TaFeGe (space group No. 189), no spin by r2SCAN+rVV10 => cell volume per atom 14 A^3/atom
Si$_{6}$CGe$_{5}$ (space group No. 156), at 2 GPa by DFT (PBE) => relative volume change -2.312 %
cubic BaTiO3 (space group Pm-3m), +1.5% biaxial strain in the (001) plane, other dimensions held by r2SCAN meta-GGA (remark: doubtful) => harmonic mean of the directional hole effective masses 1.148 m₀
Ba$_{2}$ZrSnO$_{6}$ (space group No. 225) by rigid-ion Morse (force field) => cell volume per atom 14 A^3/atom
MgSnO$_{2}$ (space group No. 99) by HSE06@PBE => calculated energy gap 2.4 eV
bcc ruthenium metal by revPBE => density of states within about 0.2 eV of the Fermi energy 2.064 states/eV per atom, average Fermi velocity 3.556 10⁵ m/s
SrHfO3 (space group Pm-3m), at 20 GPa by GW (G₀W₀@PBE) => calculated minimum direct band gap 5.948 eV [measured: SrHfO3 (Pnma): band gap 6.1 eV (film, spectroscopic ellipsometry)]
TiWS3Se (space group P3m1) by DFT (PBE) => density of states within about 0.2 eV of the Fermi energy 0.235 states/eV per atom
Sn$_{2}$GeSi$_{5}$ (space group No. 111) by SevenNet-0 (machine-learned potential) => bulk elastic modulus 65 GPa
PtNi$_{3}$ (space group No. 65) by LAK => total magnetic moment per atom 0.7 μ_B/atom [measured: Ni0.75Pt0.25 (alloy): saturation moment per atom 0.44 μB]
LiMnF$_{3}$ (space group No. 182) by PBE+U => calculated band gap on the k-point mesh, which may exceed the true gap (0 if below 0.1 eV) 4.48 eV
Na3As-type sodium antimonide, at 1.5 GPa by TASK => calculated energy gap 2.4 eV [measured: Na3Sb (hexagonal, Na3As type, P63/mmc): band gap 1.1 eV (n-type)]
NaLiTaVO$_{6}$ (space group No. 146), +2.4% biaxial strain in the (11-20) plane, other dimensions held by DFT (PBE) => harmonic mean of the directional hole effective masses 2.409 m₀
CdInAlO$_{4}$ (space group No. 160), +1.5% biaxial strain in the (0001) plane, other dimensions held by DFT (PBEsol) (remark: doubtful) => ε$_{s}$ 11
alpha-zinc thioaluminate by GLLB-SC => harmonic mean of the directional hole effective masses 0.660 m₀
SiGeP$_{2}$O (space group No. 4) by rSCAN => calculated energy gap 1.5 eV
In$_{3}$BP$_{4}$ (space group No. 215) by GFN1-xTB (tight binding) => cell volume per atom 22 A^3/atom
SiGe (space group No. 156) by BLYP => calculated minimum direct band gap 0.321 eV
Mn2NCl (space group P3m1), no spin by DFT (PBEsol) => a 3.130 angstrom, lattice parameter c 5.444 angstrom, mass density 5.727 g/cc, mean NN distance 1.909 angstrom
chalcopyrite AIS by HSE06@PBE => calculated minimum direct band gap 1.363 eV [measured: band gap 1.87 eV (chalcopyrite, direct)]
iridium dioxide (space group No. 136), -3% uniaxial strain along [110] by optB88-vdW => cell volume per atom 11 A^3/atom [measured: unstrained IrO2 (P42/mnm): volume 10.68 Å³/atom (diffraction)]
Sr$_{3}$MgFe$_{2}$O$_{6}$ (space group No. 123) by r2SCAN+rVV10 => total magnetic moment per atom 0.6 μ_B/atom
Cr$_{6}$RuCoN$_{2}$ (space group No. 123) by DFT (PBE) => total magnetic moment per atom 0.1 μ_B/atom
baddeleyite-type NbNO (space group No. 14), +3% uniaxial strain along [001] by HSE06@PBE => calculated energy gap 3.0 eV [measured: NbNO (P21/c): optical gap 2.1 eV (at an unstated temperature, on a film)]